crystal & space group & experiment & method & remark & V/N [Å³ per atom] \\
\hline
Fe6AlGaB & P-6, #174 & - & GGA-PBEsol & - & 11.0 \\
Sc4Pd2AuIn & R-3m, #166 & - & MACE-MPA-0 (machine-learned potential) & - & 19.8 \\
Sc8Sn3Bi & I4mm, #107 & - & MACE-MPA-0 (machine-learned potential) & - & 24.2 \\
PtCu6 & R-3m, #166 & - & GGA-PBEsol & - & 12.0 \\
lanthanum monoantimonide (LaSb) & P4/mmm, #123 & LaSb (Fm-3m): volume 34.35 Å³/atom (diffraction) & GGA-PBEsol & - & 29.0 \\
InGa2Te2Se & Cm, #8 & - & rev-vdW-DF2 & - & 30.8 \\
Lu2PbCl2 & R-3m, #166 & - & rVV10 & - & 27.7 \\
LiInSi2O6 & C2/c & volume 11.19 Å³/atom (diffraction) & r²SCAN & - & 11.3 \\
Au6Ag2In & C2/m, #12 & - & r²SCAN & - & 17.9 \\
Cs4RbNaAs2 & Amm2, #38 & - & PET-OMAD-S (machine-learned potential) & - & 41.3 \\
LaIr2In2 & I4/mmm & - & r²SCAN & - & 22.1 \\
Pb2TeS & Pmmm, #47 & - & DFT-LDA & - & 28.3 \\
CuSnO3 & Pmma & - & rev-vdW-DF2 & - & 11.9 \\
RuSn & Cmmm, #65 & - & PET-OMat-S (machine-learned potential) & - & 20.0 \\
Fe16InGa & C2/m, #12 & - & r²SCAN & doubtful & 12.4 \\
Ba3RaTe4 & Pm-3m, #221 & - & HSE & - & 44.7 \\